Calculated properties

Crystal & Space group & System & Theory & Remark & Result & lab value \\
\hline
CoNi$_{3}$Al$_{8}$ & C2/m & - & DFT-LDA & - & mean distance from Al to its 4 nearest neighbours 2.416 Å & - \\
TiAu & P$\bar{3}$m1 & 2 + 2 superlattice & DFT (PBE) & - & volume 18 Å³/atom & TiAu (Pm-3m): volume 17.23 Å³/atom (diffraction) \\
PdBrCl & Cc & 1 + 1 superlattice & rev-vdW-DF2 & - & mean distance from Br to its 2 nearest neighbours 2.444 Å; mean distance from Cl to its 2 nearest neighbours 2.347 Å & - \\
BiSbTe$_{3}$ & - & free-standing 2D crystal, two layers, turned 180°, Te over a deeper Te & hybrid DFT (HSE06) & - & theoretical smallest direct gap 0.821 eV & - \\
WSSe & - & sheet, two layers, turned 180°, Se over W & DFT (r2SCAN) & doubtful & electron affinity 4.7 eV & - \\
InGa$_{2}$AlAs$_{4}$ & Pm & - & DFT (PBE) & doubtful: the gap is so narrow that the bands may be inverted & hole mass (harmonic mean over directions) 0.074 m_e & - \\
SnBiSbTe$_{4}$ & - & free-standing 2D crystal & HSE06@PBE & - & theoretical smallest direct gap 1.074 eV & - \\
Cu$_{6}$PdRhN$_{2}$ & P4/mmm & 2 + 2 superlattice & DFT (PBE) & - & formation energy 0.2 eV/atom & - \\
FeCoPt$_{3}$PdNi$_{2}$ & Pmm2 & 1 + 1 superlattice & DFT (PBEsol) & doubtful: it includes the strain energy of another functional's geometry & formation energy -0.1 eV/atom & - \\
InS & - & sheet, two layers, parallel, S over In & vdW-DF-cx & - & electron affinity 4.6 eV & - \\
CrSe2 & - & sheet, two layers, turned 180°, Se over Se & DFT-LDA & - & work function 5.8 eV & - \\
tin disulfide (SnS$_{2}$) & - & free-standing 2D crystal, two layers, parallel, S over Sn & PBE+D3(BJ) & - & lattice constant a 3.666 Å; mean distance to the nearest neighbour 2.583 Å; height between the outermost atoms 8.900 Å; spacing of the two layers' centres 5.938 Å & - \\
ordered Zr$_{0.5}$Hf$_{0.5}$Ge & Pmmm & - & DFT (PBE) & - & volume 19 Å³/atom & - \\
MnPtTeSe & Pmma & 1 + 1 superlattice & hybrid DFT (HSE06) & not the ground state & theoretical band gap 0.0 eV & - \\
PtSSe & - & sheet, two layers, turned 180°, Se over Pt & PBE+D3(BJ) & doubtful & electron affinity 5.4 eV & - \\
Mg$_{3}$AsP & Cmme & 1 + 1 superlattice & MACE-MPA-0+D3(BJ) (machine-learned potential) & - & bulk modulus 58 GPa & - \\